Calculated properties

Within DFT-r2SCAN, Nb2W4Si5 (space group Ibam) is found to have a (ρλ)_max (worst transport axis) of 33.3 ×10⁻¹⁶ Ω m². CsRb2CrO4 (space group I-42m, #121) was studied in r2SCAN+U, where its spontaneous magnetization equals 0.068 T. Within DFT-r2SCAN, Hf3Mn2Fe (space group P4/mmm, #123) is found to have a mean atomic volume of 17 Å3/atom. Within r2SCAN+rVV10, Rb3Al2Bi3 (space group Cmcm) is found to have a mean Rb Bader volume of 32.9 Å^3, a mean Al Bader volume of 14.3 Å^3 and a mean Bi Bader volume of 60.9 Å^3. Rb4Pb9 (space group P2_1/m, #11) was studied in DFT-r2SCAN, where its mean atomic volume equals 42 Å3/atom. Experiment gives it a volume of 40.26 Å³/atom (diffraction). La5Fe3Al2 (space group I213) was studied in DFT-r2SCAN, where its E_form equals 0.0 eV per atom. Sr3Mg3In8 (space group Immm, #71) was studied in DFT-r2SCAN, where its orbital-resolved DOS at E_F for Sr 4d (eV⁻¹ per Sr atom) equals 0.35, its orbital-resolved DOS at E_F for In 5s (eV⁻¹ per In atom) equals 0.058 and its orbital-resolved DOS at E_F for In 5p (eV⁻¹ per In atom) equals 0.29. Ni2IrGe (space group P4/mmm) was studied in DFT-r2SCAN, where its free-carrier plasma frequency equals 3.35 eV, its square root of the mean-square Fermi velocity equals 3.60 ×10⁵ m/s, its resistivity–mean free path product (ρλ) equals 17.7 ×10⁻¹⁶ Ω m², its minimum plasma energy ħω_p equals 3.12 eV, its ω_p,max equals 3.47 eV and its resistivity scaling figure of merit ρλ for the best axis equals 17.5 ×10⁻¹⁶ Ω m².